Simulation summary

We ran LDA on tetragonal AgCdHgBSe4 (I-4) and found that its atomic volume is 22.6 Å³ per atom. We ran r²SCAN on Rb_{Ba} in B8 barium monoxide (substituted fraction x = 1/18) and found that its substitution energy is 3.88 eV. When tetragonal Rh3PtAl4 (P4/mmm) is calculated with optB88-vdW, the D(E) averaged from about 0.4 eV below to about 0.4 eV above E_F is 0.313 states/eV per atom. We ran r²SCAN on rhombohedral BaSrPtSi(11-20) (R3m) (film thickness 8.5 Å) and found that its work function φ is 2.48 eV. We ran PBEsol+DMFT on Pb_{Ge} in spinel nickel orthogermanate (substituted fraction x = 1/4) and found that its largest persistent d-electron local moment in the paramagnet is 1.867 μB and its largest instantaneous d-shell magnetic moment is 1.904 μB. We ran r2SCAN+SOC on CsCl-type LaAg and found that its calculated bandgap energy is 0.00 eV. In experiments on it, the band gap is 0 eV (a metal, no gap). We ran SG4 on orthorhombic Pd5Au (Cmmm) and found that its calculated bandgap energy is 0.00 eV. We ran GGA-PBEsol on the (110) surface of Sc4Ru3Si (P4/mmm) (4.6 Å film) and found that its work function φ is 4.27 eV. When orthorhombic Pd2Sn(010) (film thickness 8.7 Å) is calculated with r²SCAN, the average distance from each atom to its closest neighbor is 2.681 Å, the film thickness t from the outermost nuclear positions is 6.804 Å and the minimum nearest-neighbour distance is 2.657 Å. We ran GGA-PBEsol on Sn substituting for Pd in PdBiSe (P213) (1 in 8) and found that its D(E) averaged from about 0.4 eV below to about 0.4 eV above E_F is 0.358 states/eV per atom. We ran GGA-PBEsol on Te_{Sb} (site 3 of 3) in triclinic ordered InAs0.375Sb0.625 (P-1) (20% Te substitution) and found that its length of lattice vector a is 4.114 Å, its lattice constant b is 9.340 Å, its lattice constant c is 11.19 Å, its mean distance between the dopant and its 6 nearest neighbours is 3.049 Å and its relative change in mean atomic volume is 0.641 %. When Mg2Ir3Zn3 (Amm2) is calculated with GGA-PBEsol, the enthalpy of formation is -0.23 eV per atom. When Gd_{Ca} in powellite (calcium molybdenum oxide) (substituted fraction x = 1/4) is calculated with HISS, the calculated largest gap near E_F is 3.671 eV, the calculated energy gap between occupied and unoccupied states is 0.600 eV, the total spin moment per cell is 8 μB and the maximum site-projected spin moment is 6.897 μB. In the lab, undoped CaMoO4 (I41/a) shows a band gap of 3.87 eV (powder, optical band gap). When Ca2PdZn7 (P-4m2) is calculated with GGA-PBEsol (remark: doubtful), the D(E) averaged from about 0.4 eV below to about 0.4 eV above E_F is 0.396 states/eV per atom. We ran r²SCAN on Si_{Fe}× in tetragonal CaFe2SiP (I4mm) (periodic cell with 25 atoms) and found that its D(E) averaged from about 0.4 eV below to about 0.4 eV above E_F is 0.653 states/eV per atom. When tetragonal RbNa2SbO4 (I-42m) is calculated with r2SCAN+D3(BJ)-ATM, the atomic volume is 16.7 Å³ per atom.